DFT results

r2SCAN run on FeO (space group I4/mmm), at the lattice parameters of FeN finished: DOS within ~0.4 eV of EF = 1.246 states/eV per atom, largest local magnetic moment (spin contribution) = 3.620 μ_B; vs experiment: FeO (Fm-3m): ordered moment 4.03 μB (for Fe, for the composition Fe₀.₉₉O, at 8 K, by neutron diffraction, on a powder)
HSE06 run on Na₅HF₄ (space group C2/m) finished: calculated electronic band gap = 5.78 eV
HSE06@PBE run on Ge6SSe2Te3 (space group C2/m), at 1 GPa finished: calculated electronic band gap = 0.48 eV
MACE-MPA-0 (machine-learned potential) run on Cu₂HgSnSe₄ (space group Amm2) finished: energy relative to the I4̄2m ordering = 37.10 meV/atom
HSE06+D3(BJ) run on NbRe₃Se₆Te₂ (space group P3m1) (remark: doubtful: it includes the strain energy of another functional's geometry) finished: heat of formation = -0.25 eV per atom
N12 run on NaAuSe (space group Cmme) finished: aggregate shear-wave velocity VS = 1.104 km s⁻¹, Debye temperature from elastic constants = 124.2 K
r2SCAN run on Fe₂Rh₃Pt₂ (space group C2/m), at the lattice parameters of Ir₂Rh₃Pt₂ finished: magnetic moment per atom = 1.33 μB/atom
r2SCAN run on Co3Al2 (space group R-3m), -1.6% uniaxial strain along [0001] finished: a = 4.950 Å, unit-cell edge length c = 17.88 Å, crystallographic density Dx = 6.058 g/cc, mean nearest-neighbour distance = 2.443 Å, distance from aluminum to the closest atom in its first coordination shell = 2.433 Å, longest Al bond length in the first coordination shell = 2.593 Å